Calculated properties

According to LDA, ordered Hf0.5Zr0.5STe0.25Se0.75 (P1, triclinic) has a cell volume per atom of 27.3 Å3/atom. At the PBEsol level, Si2GeSn (Pmm2) shows a cell volume per atom of 23.9 Å3/atom. At the PBE+D4 level, gamma-triphosphorus pentanitride shows a cell volume per atom of 9.2 Å3/atom. In the lab, it shows a volume of 9.25 Å³/atom (diffraction). According to r2SCAN, ordered Si0.5Sn0.5 (P-6m2, hexagonal) has a cell volume per atom of 27.1 Å3/atom.